## Hg2CdS3 [Imm2]
MACE-MPA-0 (machine-learned potential) results
G_VRH: 15.01 GPa
VRH Young's modulus: 40.88 GPa
Poisson's ratio (Voigt–Reuss–Hill average): 0.362
polycrystalline longitudinal sound velocity: 3.322 km/s
speed of sound (shear waves, polycrystal): 1.545 km/s
Debye temperature (elastic): 173.0 K

## MoSTe [F-43m]
PET-OMat-S (machine-learned potential) results
G_VRH: 19.46 GPa
VRH Young's modulus: 52.99 GPa
elastic stiffness constant C11: 81.36 GPa
elastic stiffness constant C12: 54.92 GPa
elastic stiffness constant C44: 25.22 GPa
Poisson's ratio (Voigt–Reuss–Hill average): 0.361

## antiperovskite Ca3PbO [Pm-3m]
DFT-PBE results
remark: doubtful
G_VRH: 39.69 GPa
VRH Young's modulus: 94.11 GPa
elastic stiffness constant C11: 89.65 GPa
elastic stiffness constant C12: 30.02 GPa
elastic stiffness constant C44: 48.06 GPa
Poisson's ratio (Voigt–Reuss–Hill average): 0.186

## Co3Pt2 [C2/m]
EAM (force field) results
G_VRH: 58.07 GPa
VRH Young's modulus: 160.1 GPa
Poisson's ratio (Voigt–Reuss–Hill average): 0.379
polycrystalline longitudinal sound velocity: 4.436 km/s
speed of sound (shear waves, polycrystal): 1.961 km/s
Debye temperature (elastic): 284.2 K

## antifluorite SnMg2 [Fm-3m]
DFT-PBEsol results
G_VRH: 28.35 GPa
VRH Young's modulus: 70.12 GPa
elastic stiffness constant C11: 76.87 GPa
elastic stiffness constant C12: 28.16 GPa
elastic stiffness constant C44: 31.37 GPa
Poisson's ratio (Voigt–Reuss–Hill average): 0.237
lab value: shear modulus 34.2 GPa (single crystal, isotropic average of measured single-crystal elastic constants), C11 82.4 GPa, C12 20.8 GPa, C44 36.6 GPa (300 K)

## β-SnTe
DFT (LDA) results
G_VRH: 32.83 GPa
VRH Young's modulus: 81.21 GPa
elastic stiffness constant C11: 148.5 GPa
elastic stiffness constant C12: 2.87 GPa
elastic stiffness constant C44: 17.98 GPa
Poisson's ratio (Voigt–Reuss–Hill average): 0.237
lab value: shear modulus 20.8 GPa (isotropic average of measured elastic constants), Young's modulus 51.2 GPa (ultrasonic pulse echo), C11 109.3 GPa (298 K), C12 2.1 GPa (cubic, 293 K), C44 9.7 GPa (single crystal), Poisson's ratio 0.3 (ultrasonic pulse echo)

## BiTlS2 [P63/mmc]
DFT (LDA) results
G_VRH: 23.99 GPa
VRH Young's modulus: 62.40 GPa
elastic stiffness constant C11: 81.22 GPa
elastic stiffness constant C12: 38.61 GPa
elastic stiffness constant C13: 38.07 GPa
elastic stiffness constant C33: 77.00 GPa

## Sn6CuAu5 [P-3m1]
PET-OMat-S (machine-learned potential) results
G_VRH: 21.95 GPa
VRH Young's modulus: 59.65 GPa
elastic stiffness constant C11: 92.26 GPa
elastic stiffness constant C12: 59.06 GPa
elastic stiffness constant C13: 51.72 GPa
elastic stiffness constant C33: 127.0 GPa